Relaxed structures from a DFT study of 2H-MoSe2 (P63/mmc) with Cl on 2.08% of the Se sites (6.7×10²⁰ cm⁻³); bulk layered crystal, periodic array of neutral dopants, at the undoped r2SCAN+rVV10 lattice

They can include metastable forms, forms that only their symmetry keeps from distorting, and reference structures, such as a clean host or a free molecule. Many lattices were held, and may come from another functional.

A doped cell (1 Cl, 24 Mo and 47 Se atoms, net moment 1 μB), relaxed in r2SCAN+rVV10 on the undoped crystal's lattice:
72
Lattice="9.916 -5.725 0 0 -11.45 0 0 0 -13.0926" pbc="T T T"
Se 6.61 -13.365 -11.477
Se 1.653 -10.502 -11.48
Se 4.958 -10.502 -11.478
Se 8.264 -10.502 -11.478
Se 0 -7.639 -11.48
Se 3.306 -7.64 -11.477
Se 6.611 -7.64 -11.477
Se 1.652 -4.777 -11.478
Se 4.958 -4.777 -11.478
Se 8.263 -4.777 -11.48
Se 0 -1.914 -11.479
Se 3.305 -1.915 -11.477
Mo 4.958 -12.411 -9.817
Mo 8.264 -12.411 -9.818
Mo 0 -9.549 -9.821
Mo 3.305 -9.548 -9.818
Mo 6.611 -9.549 -9.817
Mo 1.652 -6.686 -9.818
Mo 4.958 -6.686 -9.817
Mo 8.264 -6.685 -9.818
Mo 0 -3.822 -9.818
Mo 3.305 -3.824 -9.817
Mo 6.611 -3.823 -9.818
Mo 1.652 -0.96 -9.818
Se 6.612 -13.365 -8.157
Se 1.651 -10.501 -8.158
Se 4.958 -10.502 -8.157
Se 8.264 -10.503 -8.157
Se 0 -7.642 -8.158
Se 3.304 -7.64 -8.157
Se 6.611 -7.64 -8.158
Se 1.652 -4.778 -8.157
Se 4.958 -4.777 -8.157
Se 8.265 -4.776 -8.158
Se 0 -1.914 -8.157
Se 3.305 -1.915 -8.158
Se 6.611 -15.26 -4.939
Se 4.964 -12.403 -4.94
Se 8.279 -12.405 -4.921
Cl 0 -9.634 -4.945
Se 3.305 -9.535 -4.939
Se 6.613 -9.539 -4.937
Se 1.637 -6.68 -4.921
Se 4.952 -6.678 -4.94
Se 8.262 -6.68 -4.944
Se 0 -3.81 -4.924
Se 3.303 -3.814 -4.937
Se 1.655 -0.955 -4.944
Mo 3.304 -13.35 -3.282
Mo 6.611 -13.359 -3.275
Mo 1.656 -10.5 -3.288
Mo 4.955 -10.493 -3.282
Mo 8.255 -10.488 -3.268
Mo 3.305 -7.634 -3.275
Mo 6.612 -7.625 -3.282
Mo 1.661 -4.763 -3.268
Mo 4.961 -4.768 -3.282
Mo 8.26 -4.775 -3.288
Mo 0 -1.887 -3.275
Mo 0 -7.57 -3.203
Se 1.658 -12.384 -1.618
Se 4.956 -12.399 -1.619
Se 8.244 -12.379 -1.586
Se 0 -9.524 -1.628
Se 3.298 -9.547 -1.623
Se 6.601 -9.529 -1.615
Se 1.672 -6.654 -1.586
Se 4.96 -6.674 -1.619
Se 8.258 -6.659 -1.618
Se 0 -3.802 -1.614
Se 3.315 -3.804 -1.615
Se 6.618 -3.822 -1.623

A doped cell (1 Cl, 24 Mo and 47 Se atoms, net moment 0.4 μB), relaxed in r2SCAN+rVV10 on the undoped crystal's lattice:
72
Lattice="9.916 -5.725 0 0 -11.45 0 0 0 -13.0926" pbc="T T T"
Se 6.611 -13.359 -11.477
Se 1.653 -10.496 -11.479
Se 4.958 -10.496 -11.477
Se 8.263 -10.496 -11.477
Se 0 -7.633 -11.479
Se 3.305 -7.634 -11.477
Se 6.611 -7.633 -11.477
Se 1.653 -4.771 -11.477
Se 4.958 -4.771 -11.477
Se 8.263 -4.771 -11.479
Se 0 -1.908 -11.477
Se 3.305 -1.908 -11.477
Mo 1.652 -12.403 -9.816
Mo 4.958 -12.404 -9.816
Mo 8.264 -12.405 -9.816
Mo 0 -9.542 -9.819
Mo 3.304 -9.542 -9.816
Mo 6.611 -9.542 -9.815
Mo 1.652 -6.68 -9.816
Mo 4.958 -6.679 -9.816
Mo 8.264 -6.678 -9.816
Mo 0 -3.817 -9.816
Mo 3.305 -3.817 -9.815
Mo 6.612 -3.817 -9.816
Se 8.266 -16.219 -8.155
Se 6.612 -13.359 -8.155
Se 1.65 -10.494 -8.155
Se 4.957 -10.496 -8.155
Se 8.263 -10.496 -8.155
Se 0 -7.637 -8.155
Se 3.304 -7.634 -8.155
Se 6.611 -7.633 -8.155
Se 1.653 -4.771 -8.155
Se 4.959 -4.771 -8.155
Se 0 -1.907 -8.155
Se 3.305 -1.908 -8.155
Se 1.655 -12.401 -4.941
Se 4.969 -12.41 -4.935
Se 8.267 -12.403 -4.941
Cl 0 -9.542 -4.871
Se 3.304 -9.545 -4.941
Se 6.611 -9.542 -4.938
Se 1.649 -6.678 -4.941
Se 4.947 -6.685 -4.935
Se 8.261 -6.676 -4.941
Se 0 -3.804 -4.935
Se 3.305 -3.817 -4.938
Se 6.612 -3.82 -4.941
Mo 3.304 -13.355 -3.28
Mo 6.627 -13.368 -3.274
Mo 1.669 -10.505 -3.27
Mo 4.954 -10.497 -3.28
Mo 8.266 -10.499 -3.28
Mo 0 -7.615 -3.27
Mo 3.289 -7.643 -3.274
Mo 6.612 -7.63 -3.28
Mo 1.65 -4.774 -3.28
Mo 4.962 -4.772 -3.28
Mo 8.247 -4.78 -3.27
Mo 0 -1.89 -3.274
Se 1.661 -12.397 -1.609
Se 4.964 -12.408 -1.618
Se 8.274 -12.401 -1.609
Se 3.303 -9.552 -1.609
Se 0 -9.542 -1.618
Se 6.611 -9.542 -1.617
Se 1.642 -6.676 -1.609
Se 4.952 -6.683 -1.618
Se 8.255 -6.672 -1.609
Se 0 -3.81 -1.618
Se 3.305 -3.817 -1.617
Se 6.613 -3.827 -1.609
